Computed values

Formula	Space group	Theory	Remark	net magnetic moment μ [μ_B/atom]	experiment
rock-salt EuSe	Fm-3m	r2SCAN	-	3.50	saturation moment per atom 3.35 μB (NaCl type, 0 K, ferromagnetic state in applied field)
HoFeO3	No. 62	PBE+D3	in its own antiferromagnetic order; 4f moments left out	0.00	saturation moment per atom 0.0082 μB (orthoferrite, in a saturating field, weak ferromagnetic moment of canted antiferromagnet)
cubic perovskite BaIrO3	-	revPBE+D3	-	0.00	BaIrO3 (9-layer polytype, C2/m): saturation moment per atom 0.006 μB (5 K, magnetisation)
CrSb2	No. 58	rVV10	in its own antiferromagnetic order	0.00	CrSb2 (I4/mcm): saturation moment per atom 0.4 μB (saturation moment)
C1b MnNiSb	-	r2SCAN	-	1.35	saturation moment per atom 1.3 μB (half-Heusler, approximate value)
Yb2Ti2O7	No. 227	r2SCAN0	-	0.18	-
CdCl2-type CoCl2	-	BLYP	it relaxed far from the starting structure	1.00	-
cubic Gd2O3	-	vdW-DF3-opt2	-	0.00	-
NaOsO3	No. 62	r2SCAN	in its own antiferromagnetic order	0.00	-
VCl3	No. 148	revPBE	it relaxed far from the starting structure	0.50	-
Ce3Pd3Bi4	No. 220	RPBE	in its own antiferromagnetic order	0.00	-
CuAl2O4 spinel	-	optB88-vdW	-	0.14	-
cubic perovskite KMnF3	No. 221	r2SCAN0	in its own antiferromagnetic order	0.00	-
Na7Co2O6	No. 15	PBE+D3	in its own antiferromagnetic order	0.00	-
full-Heusler Ni2VSn	-	r2SCAN+D3	in its own antiferromagnetic order	0.00	-
EuCd2P2	No. 164	RPBE	-	1.40	saturation moment per atom 1.38 μB (trigonal CaAl2Si2-type, 1.8 K, magnetometry)
BaCuB2O5	No. 5	LDA	in its own antiferromagnetic order	0.00	-
B2 GdRh	-	rVV10	-	3.50	GdRh (phase not stated): saturation moment per atom 3.3 μB (4.2 K)
CuAu-I-type MnPt	-	AM05	in its own antiferromagnetic order	0.00	-
B2 YIr	-	LDA	-	0.00	-
inverse Heusler Fe2CoSi	No. 216	vdW-DF2	-	1.25	saturation moment per atom 1.3 μB (polycrystal, 1.8 K, SQUID magnetometry)
Co3S4	No. 227	r2SCAN-L	in its own antiferromagnetic order	0.00	-
hexagonal Sc3In	-	r2SCAN+D4	-	0.47	net moment 0.0338 μB/atom (extrapolated to 0 K, by magnetisation measurements)
LaV2Al20	Fd-3m	LDA	-	0.00	-